Computed values

Q: What does PBEsol give for SrLi4Ge3 (P4/mmm) (on the lattice of SrMg4Ge3)?
A: The theoretical energy gap is 0.00 eV.

Q: What does DSH give for rhombohedral SrLa2SnO6 (R-3)?
A: The theoretical energy gap is 6.51 eV.

Task: estimate the HLE16 result for monoclinic C4H9PO4Se (Pc) (pressure: 4 GPa).
Answer: theoretical energy gap 4.19 eV

Task: estimate the DD-RSH-CAM result for orthorhombic POI3 (Pmn21) (+1% [001] uniaxial strain) (remark: doubtful: the differences between the cells may be largely numerical noise or rounding).
Answer: theoretical energy gap 4.41 eV

Q: What does GLLB-SC give for monoclinic Sn2HgC3N6 (C2/m)?
A: The theoretical energy gap is 2.91 eV.

Q: What does GW (G0W0@r2SCAN) give for triclinic CuFeBr2I2 (P1) (-1% equibiaxial strain in (001))?
A: The theoretical energy gap is 1.89 eV.

Task: estimate the r2SCAN result for hexagonal U2Fe3Al (P63/mmc) (remark: doubtful).
Answer: theoretical energy gap 0.00 eV

Q: What does PBEsol give for PdCoPt2 (P4/mmm)?
A: The theoretical energy gap is 0.00 eV.

Task: estimate the HSE06 result for trigonal Pb3Zn5S6Te2 (P3m1) (lattice parameters set to Cd3Zn5S6Te2 values).
Answer: theoretical energy gap 1.24 eV

As measured, Au0.5Pt0.5 (alloy) has a band gap of 0 eV (metallic, no gap).
Task: estimate the HSE06 result for orthorhombic PtAu (Cmmm).
Answer: theoretical energy gap 0.00 eV

Experiment gives unstrained CaMoO4 (tetragonal scheelite, I41/a) a band gap of 3.79 eV (powder, UV-vis diffuse reflectance).
Q: What does HSEsol give for scheelite-type CaMoO4 (+1.6% equibiaxial strain in (100))?
A: The theoretical energy gap is 4.97 eV.

Task: estimate the HISS+SOC result for cubic MgZr3N4 (Pm-3m).
Answer: theoretical energy gap 0.00 eV

Task: estimate the TASK result for rhombohedral Ge5S2SeTe2 (R-3m).
Answer: theoretical energy gap 0.23 eV

Q: What does r2SCAN give for SrTe3 (P-421m) (at 1 GPa)?
A: The theoretical energy gap is 0.85 eV.

Q: What does GW (G0W0@HSE06) give for trigonal Hg2Mg2SSe3 (P3m1)?
A: The theoretical energy gap is 1.49 eV.

Q: What does HSE06+D3(BJ) give for monoclinic Ti2AsPSe8 (C2/m) (biaxially strained by -3.6% in the (001) plane, cell otherwise fixed)?
A: The theoretical energy gap is 0.00 eV.